Computed values

Crystal & Space group & Case & Functional & Remark & Result & experiment \\
\hline
Ag$_{4}$Au$_{5}$Bi & P3m1 & - & BEEF-vdW & - & V/N 22.6 Å³/atom & - \\
Ir$_{5}$Sc$_{4}$Y & P4/mmm & (001) plane strained biaxially by +2.4% & BEEF-vdW & doubtful: the k-mesh, or the interpolation on it, may be too coarse & strain energy E$_{s}$ 14.62 meV/atom; mean in-plane normal stress in the tension-positive convention 4.419 GPa & - \\
C$_{18}$H$_{12}$N$_{4}$ & P-1 & at a pressure of 2 GPa & rVV10 & - & V/N 9.4 Å³/atom & C18H12N4 (P-1) at ambient pressure: volume 11.19 Å³/atom (295 K, diffraction) \\
CoMo$_{5}$Pd$_{3}$Pt & Pmm2 & - & MACE-MPA-0 (machine-learned potential) & - & lowest Γ-point phonon frequency excluding acoustic modes (imaginary reported as negative) 49.24 cm^-1 & - \\
C6H16Al2Cl4N2 & P-1 & at 0.5 GPa & r²SCAN+D3(BJ) & - & V/N 10.7 Å³/atom & - \\
O$_{5}$SeTi & C2/c & - & DFT-PBEsol & - & harmonic average of the effective mass of holes over crystal directions 1.595 m_0 & - \\
CoIn$_{4}$La & Cmcm & - & DFT-r2SCAN & - & V/N 22.9 Å³/atom & - \\
LiCa2AgCl6 & R3 & at 2 GPa & DFT (LDA) & doubtful & harmonic average of the effective mass of holes over crystal directions 3.091 m_0 & - \\
Ba$_{2}$SnTe$_{3}$ & C2/c & (001) plane strained biaxially by -1.5% & DFT-HSE06 & - & V/N 39.8 Å³/atom & - \\
C$_{2}$H$_{5}$N$_{3}$S$_{3}$ & Cc & - & rVV10 & - & V/N 11.9 Å³/atom & - \\
C$_{2}$Hf$_{4}$InMg & P-6m2 & - & vdW-DF-cx & - & DOS near E$_{F}$ (about ±0.2 eV) 0.511 states/eV per atom & - \\
InIr$_{4}$TlU$_{4}$ & P4/m & (001) plane strained biaxially by +1.5% & DFT-r2SCAN & - & magnetization M 0.78 Bohr magnetons per atom & - \\
MnSeTe & P3m1 & - & DFT-HSE06 & - & DOS near E$_{F}$ (about ±0.2 eV) 0.303 states/eV per atom; DOS spin polarization near E$_{F}$ 67.75 %; largest atomic spin magnetic moment 3.936 μB & - \\
As$_{3}$O$_{2}$PTe$_{4}$ & Cm & - & optB88-vdW & - & calculated minimum direct band gap 0.258 eV & - \\
Al$_{2}$EuPt & R-3m & - & DFT-HSE06 & - & magnetization M 1.92 Bohr magnetons per atom & - \\
NaO$_{2}$V & P2/c & - & GAM & - & DOS near E$_{F}$ (about ±0.4 eV) 0.626 states/eV per atom; largest atomic spin magnetic moment 1.674 μB & NaO2V (C2/m): ordered moment 0.98 μB (powder, for V) \\
ordered BaCoSi$_{0.25}$Ge$_{0.75}$ & I4mm & (001) plane strained biaxially by -1% & DFT-r2SCAN & - & V/N 26.6 Å³/atom & - \\
Co$_{8}$Nb & I4/mmm & - & BEEF-vdW & - & magnetization M 1.12 Bohr magnetons per atom & - \\
BiNi2GaO6 & R3 & - & DFT (LDA) & - & DOS near E$_{F}$ (about ±0.2 eV) 0.405 states/eV per atom; DOS spin polarization near E$_{F}$ -28.59 %; largest atomic spin magnetic moment 0.958 μB & - \\
Al2B2P3Sb & P3m1 & - & PET-OMAD-S (machine-learned potential) & - & ΔH$_{f}$ -0.07 eV atom⁻¹ & - \\
Cu$_{2}$F$_{4}$O$_{2}$Ru & C2/m & - & DFT-PBEsol & - & V/N 13.7 Å³/atom & - \\
ordered In$_{0.75}$Ga$_{0.25}$Te$_{0.5}$Se$_{0.5}$ & R3m & - & HSE06+D3 & - & calculated bandgap energy 0.63 eV & - \\
Ga$_{2}$PbPt$_{2}$ & P6$_{3}$/mmc & - & DFT-PBEsol & - & V/N 19.1 Å³/atom & - \\
Ga$_{7}$Ni$_{2}$Sc & I4/mmm & - & PBEsol+DMFT & - & calculated bandgap energy 0.00 eV & - \\